Calculated properties

[transition-state theory with Eckart tunneling on PBE0-D3(BJ)//ωB97X-D3(BJ)] gas-phase reaction HN(CH3)2 + cyclo[NHSiH2NHSiH2] → CH3N(CH3)SiH2NHSiH2NH2, second reactant: a molecular model of a silazane ring of two Si; surface modeled: silicon nitride (remark: not checked against measurements; a structure keeps a stray imaginary mode): log10 of the rate constant in cm³ molecule⁻¹ s⁻¹ (100 °C, high-pressure limit) = -18.5, log10 of the rate constant in cm³ molecule⁻¹ s⁻¹ (200 °C, high-pressure limit) = -17.7, log10 of the rate constant in cm³ molecule⁻¹ s⁻¹ (300 °C, high-pressure limit) = -17.1, log10 of the rate constant in cm³ molecule⁻¹ s⁻¹ (400 °C, high-pressure limit) = -16.6
[scalar-relativistic r2SCAN] Au + Pb system (two neutral atoms in free space), lowest electronic state found, relative to the separate atoms (remark: not checked against measurements): interaction energy (0.45 Å apart) = 8371.4 eV, interaction energy (0.5 Å apart) = 5839.2 eV, interaction energy (0.6 Å apart) = 3090.8 eV, interaction energy (0.7 Å apart) = 1757.9 eV, interaction energy (0.8 Å apart) = 1040.7 eV, interaction energy (0.9 Å apart) = 637.6 eV
[r2SCAN+rVV10//rev-vdW-DF2] *RuO(OH) → *RuO2 + *H on RuAl(100) (Al-terminated) (remark: this method puts whole depositions too far uphill): reaction energy (each species adsorbed separately) = 0.20 eV
[r2SCAN+rVV10] a-InGaZnO4 with OH coverage of 6.9 nm⁻², surface O atom (bonded to H and Zn, and to Al of the adsorbate; donating an H bond to O; 1.3 Å below the adsorbate-free surface's top heavy atom) beside reacted AlMe3 (split into C2H6Al (on O) and CH3 (on Ga)), coverage 0.86 per nm² (remark: one small patch, and a learned potential made the glass; the surface is metastable, as it has a lower form; other products may be lower): bond length O-H = 0.97 Å, bond length O-Zn = 2.21 Å, bond length O-Al (to the adsorbate) = 1.78 Å, hydrogen-bond length from H to its acceptor (donated to O) = 2.01 Å
[rev-vdW-DF2] monolayer PtSe2 on monolayer SnS2 in antiparallel AbC BaC stacking, sites lettered from the bottom, anions in capitals, strained to a common lattice (remark: not checked against measurements; sensitive to the choice of valence shells): energy relative to AbC AcB stacking = 12.12 meV per unit cell, interlayer spacing between the facing atomic planes = 2.940 Å
[PBEsol] polar Pca2₁ HfO2 containing Cr on 12.5% of cation sites together with compensating O-site vacancies on 3.12% of O sites, stress-free, one quasi-random Hf28Cr4O62 cell, single domain, axis 1 the long one and 3 along the polarization as counted from fluorite (remark: not checked against measurements): elastic constant C11 = 352 GPa, elastic constant C22 = 366 GPa, elastic constant C33 = 374 GPa, elastic constant C23 = 133 GPa, elastic constant C13 = 116 GPa, elastic constant C12 = 145 GPa
[RPBE] cluster of 4 Ta atoms on the clean W termination of WC(0001), unreacted with the surface (remark: the same calculation in r2SCAN+rVV10 missed its lab check): energy of the heaped or upright form less the flat-lying form = 0.87 eV
[HSE06 at r2SCAN's lattice] alpha-quartz silicon(IV) oxide [P3221, no. 154], hydrogen in an interstitial position complexed with silicon-site tin, charge +1, C1 symmetry: bond length H-O (at the defect) = 0.987 Å, distance H···O (to the nearest acceptor that the defect's H faces) = 2.01 Å
[PBEsol] θ-TaN [P-6m2], O on N's site next to a vacancy of N, in the lowest form on its migration path (remark: not checked against measurements): local moment on the solute = 0.0 μB, change in the total moment from the defect = 0.0 μB
[r2SCAN-D4//ωB97X-D3(BJ)] gaseous CoI(CO), name: carbonyliodocobalt (remark: not checked against measurements; a ground state's spin is unsure): adiabatic ionization energy = 8.62 eV
[HSE06] zircon-type ZrSiO4, silicon–oxygen divacancy, in its lowest form at each charge (remark: the supercell may bias an open shell's anisotropy; not checked against measurements): change in formation energy at a hydrostatic volume change of -1.5% (charge -3, Fermi level at the valence band top) = 177 meV, change in formation energy at a hydrostatic volume change of +1.5% (charge -3, Fermi level at the valence band top) = -214 meV, change in formation energy at -2% biaxial strain in the (001) plane (charge -3, Fermi level at the valence band top) = 131 meV, change in formation energy at +2% biaxial strain in the (001) plane (charge -3, Fermi level at the valence band top) = -282 meV, change in formation energy at -1% strain under uniaxial stress along [100] in the most favourable orientation (charge -3, Fermi level at the valence band top) = 33 meV, change in formation energy at +1% strain under uniaxial stress along [100] in the most favourable orientation (charge -3, Fermi level at the valence band top) = -65 meV
[rev-vdW-DF2//r2SCAN+rVV10] MeSH adsorbed on Si0.5Ge0.5(100)-(2×1), with one H on each dimer atom, coverage 0.82 per nm², intact (remark: not checked against measurements; one random arrangement of the alloy): adsorption energy (negative if bound) = -0.21 eV
[RPBE ΔSCF on r2SCAN+rVV10 geometries] TiN(111) with NH adsorbed at 100% of the lattice positions that the next N atoms would occupy, surface N atom (bonded to 6 Ti; 2.3 Å below the surface's top heavy atom; one of 12 alike) (remark: its lab check passed, but had no case like this; an idealized termination): core-level N 1s binding energy (from the Fermi level, calibrated to one measured line) = 397.11 eV, core-level N 1s binding-energy shift (relative to the substrate's own line) = -0.11 eV
[BEEF-vdW on rescaled rev-vdW-DF2 geometries] substitutional Si on one Al site 5.7 Å below the Al-terminated NiAl(100) surface (remark: the same calculation in rev-vdW-DF2 missed its lab check on pure metals; the clean slab may be magnetic): substitution energy (Si taken from solid Si, Al returned to solid Al) = 0.43 eV
[HSE06] 4H-carborundum, chlorine in an interstitial position (remark: a lower state may be missing; this method missed its lab check): highest stable charge = 1 e, lowest stable charge = -1 e
[r2SCAN-D4//ωB97X-D3(BJ)] gas-phase ion-pair formation e⁻ + SiMe2(OMe)2 → SiMe(OMe)2⁺ + CH3⁻ + e⁻ (remark: not checked against measurements): thermochemical threshold energy at 0 K = 9.93 eV
[LAK on r2SCAN geometries] amorphous In-Ga mixed oxide with a molar In-to-Ga ratio of 1:1, Ga atom (bonded to 4 O; 3.15 Å from the defect) at interstitial H (charge -1; as H on metal; nearest metals Ga at 1.5 Å, In at 1.9 Å, In at 3.1 Å, Ga at 3.2 Å and Ga at 3.2 Å) (remark: such values missed their lab check; a learned potential made the glass; usually not the lowest form at this charge; the sign means little, as η is near 1): quadrupole coupling C_Q of ⁷¹Ga = -15.8 MHz
[PBEsol ΔSCF on r2SCAN+rVV10 geometries] bare Pnma-NiSi(010) (shortest cell edge along b), P atom (bonded to 3 H, and to Ni of the surface) of intact adsorbed PH3, coverage 0.89 per nm² (remark: its lab check passed, but had no case like this; the thin slab distorts; the surface is metastable, as it has a lower form; at best metastable, as a reacted form is lower): core-level P 2p3/2 binding energy (from the Fermi level, calibrated to one measured line) = 130.79 eV
[RPA@PBEsol//r2SCAN+rVV10] HCl adsorbed on β-Si3N4(0001) with 6.0 NH2 and 6.0 NH per nm², coverage 0.67 per nm², intact (remark: not checked against measurements; at best metastable, as a reacted form is lower in r2SCAN+rVV10): adsorption energy (negative if bound) = -0.09 eV
[rev-vdW-DF2] orthorhombic platinum monosilicide [Pnma, no. 62]: formation energy = -0.6 eV/atom [experiment: formation enthalpy = -0.62 eV/atom (298.15 K)]
[r2SCAN-D4/SMD//B3LYP-D4] the aqueous cleavage of the Sn-O bond of Sn(CH3)(OH)2-OSn(OH)2CH3 (a cluster model of a tin-oxo resist) by HCl, 3 further explicit waters, etchant at 1 mol/L, its parts already together, a path on which the metal first binds the new group (remark: this method missed its lab check; the vibrations don't confirm a saddle; includes the metal's uptake of water; the metal may hold too few waters; forms with a further bridge, which can be much lower, were left out): Gibbs energy of the second transition state relative to the separated reactants (Sn-O breaks, 25 °C) = -49.7 kJ/mol
[LDA] h-BN-like AlN with 4.17% B substitution on the cation sublattice, layers constrained to be planar, stress-free, one quasi-random Al46B2N48 cell (remark: not checked against measurements): energy relative to the wurtzite phase = 223.7 meV per formula unit
[rev-vdW-DF2] the reaction SiHBr* → SiBr* + H* on Si-terminated Mo3Si(110) (remark: not checked against measurements): reaction energy (each species adsorbed separately) = 0.20 eV
[r²SCAN] Mg at the Σ9 (111)/(-1-15)[1-10] asymmetric tilt grain boundary in fcc Cu, substituting for Cu 3.4 Å from the boundary plane, one solute atom per 1.00 nm² (remark: this method missed its lab check): segregation energy from a substitutional site in bulk Cu (negative if bound) = -0.20 eV
[LAK on r2SCAN geometries] amorphous In-Ga mixed oxide with a molar In-to-Ga ratio of 3:1, Ga atom (bonded to 4 O; 2.58 Å from the defect) at an O vacancy (charge +2; the missing O was bonded to 2 In and 2 Ga; nearest metals In at 2.2 Å, Ga at 2.4 Å, In at 2.5 Å, Ga at 2.6 Å and Ga at 3.4 Å) (remark: such values missed their lab check; a learned potential made the glass; includes a lasting rearrangement of the glass): quadrupole coupling C_Q of ⁷¹Ga = 22.4 MHz
[PBEsol on HSE06 geometries] alpha-Al2O3 [R-3c], interstitial Cu, charge 0, spin 1/2, about C1 symmetry, nucleus: Al with 5 O at 1.79 to 2.21 Å and 1 Cu at 2.12 Å, with the most spin (remark: this charge is never the stable one): quadrupole coupling eQVzz/h of ²⁷Al = -16.0 MHz, net spin on the atom (in its Voronoi cell) = 0.179 electrons
[transition-state theory on HSE06-D3(BJ)//r2SCAN+rVV10 with a ωB97M-V cluster correction] chlorine-passivated germanium (111) surface, reaction SiH4(g) + Cl* → SiH3* + HCl(g) (exchange with a surface group; the two bonds swap partners) at a surface Ge atom, 1.25 nm² cell (remark: not checked against measurements): log10 of the rate of crossing the barrier in s⁻¹ (from the gas at 1 Torr, per free site, 300 °C) = -19.3, log10 of the rate of crossing the barrier in s⁻¹ (from the gas at 1 Torr, per free site, 400 °C) = -16.0, log10 of the rate of crossing the barrier in s⁻¹ (from the gas at 1 Torr, per free site, 500 °C) = -13.6
[r2SCAN+rVV10] hydrogenated amorphous silicon nitride (a-SiN:H, 20 at.% H, Si44N62H26 supercell), one triplet O2 molecule, at one cell's bottleneck, in a ring of 8 Si and 8 N atoms, centred 1.37 Å from the nearest atom of the undisturbed glass, closest contact O to H 1.90 Å, at the transition state (remark: the glass is a bond-switching model; the search can miss sites where the gas takes an electron or reacts; for the intact gas, which may also react with the glass): Bader charge of the molecule = -0.21 e, share of the free molecule's spin that stays on it = 0.90, bond length in the molecule = 1.243 Å, largest displacement of an atom of the glass = 0.71 Å, strain energy of the glass = 0.47 eV
[r2SCAN ΔSCF on HSE06 geometries] HfO2 on SiO2 (both amorphous), O atom (bonded to 1 H at 0.98 Å and 2 Si at 1.77 to 1.78 Å; bonded to the added H; 5.8 Å into the amorphous SiO2 from the interface) at interstitial H (charge +1; 5.7 Å into the amorphous SiO2 from the interface) in a stack (remark: atoms' shifts narrowly missed their lab check; one small model of the interface): core-level O 1s binding-energy shift (relative to the same atom without the defect) = 3.67 eV
[r²SCAN] nickel disilicide [Fm-3m, no. 225], substrate-free layer, 0.72 nm thick, parallel to the (100) plane, 5 atomic layers, both faces Si-terminated (remark: not checked against measurements): excess energy over the bulk crystal (0 K, surplus atoms referred to diamond Si) = 0.385 eV/atom, excess energy per nominal surface area (0 K, surplus atoms referred to diamond Si) = 1.70 J/m²
[rev-vdW-DF2] saddle point for O migration into the Al-terminated (110) surface of Al3Ta, 1.4 O atoms/nm², between its most stable site up to 2.15 Å deep and that 2.15 to 4.3 Å deep: height of O above the clean surface's top atoms = -1.03 Å, distance from O to the nearest Al = 1.85 Å, distance from O to the nearest Ta = 2.07 Å, Bader charge of O = -1.73 e
[ωB97M-V/SMD//B3LYP-D4] third transition state in the aqueous cleavage of the Ge-O bond of GeF3-OSiH3 (a cluster model of SiGe's oxide) by OH⁻, 3 further explicit waters, etchant at 1 mol/L, associative path; at this point: 2 H transfers: Ge-O Wiberg bond order (bond to the leaving group) = 0.42, intrinsic atomic orbital charge on the central Ge = 1.78 e, intrinsic atomic orbital charge on the leaving O = -0.91 e